- UNi₄P₂ (uranium nickel phosphide) [P4₂/mnm]: r2SCAN volume per atom 13 Å³ per atom
- Ca₂ZrVO₆ (calcium zirconium vanadium oxide) [P2₁/c]: r2SCAN+U volume per atom 12 Å³ per atom
- LuNiGe₂ (lutetium nickel germanide) [Cmcm]: r2SCAN volume per atom 17 Å³ per atom; vs measured: LuNiGe2 (Immm): volume = 16.95 Å³/atom (293 K, diffraction)
- Y2RuIr3Ge4 [P-4m2]: r2SCAN volume per atom 18 Å³ per atom
- intermetallic YTa₂Ru₂ [I4/mmm]: r2SCAN volume per atom 20 Å³ per atom
- ErTm₅N₆ (erbium thulium nitride) [C2/m]: r2SCAN volume per atom 14 Å³ per atom
- intermetallic CaIr₂Al₂ [P4/mbm]: r2SCAN volume per atom 16 Å³ per atom
- C₅H₁₂ClN₃O₂ [P2₁]: r2SCAN+rVV10 volume per atom 8 Å³ per atom
- CoPd₃Ge₄ (cobalt palladium germanide) [Pm]: r2SCAN volume per atom 15 Å³ per atom
- Ta₅AlP₂ (tantalum aluminum phosphide) [I4/mcm]: r2SCAN volume per atom 16 Å³ per atom
- intermetallic Gd₅Pb₃ [P6₃/mcm]: r2SCAN volume per atom 31 Å³ per atom
- PbZnVO₄(OH) [Pnma]: r2SCAN volume per atom 12 Å³ per atom
- Y₂RuGeSi [C2/m]: r2SCAN volume per atom 20 Å³ per atom
- Ta4ZnGeC2 [P-6m2]: r2SCAN volume per atom 14 Å³ per atom
- Rb2LiAlCl6 [Fm-3m]: r2SCAN+rVV10 volume per atom 23 Å³ per atom
- RbGeIO₆ [P312]: r2SCAN volume per atom 16 Å³ per atom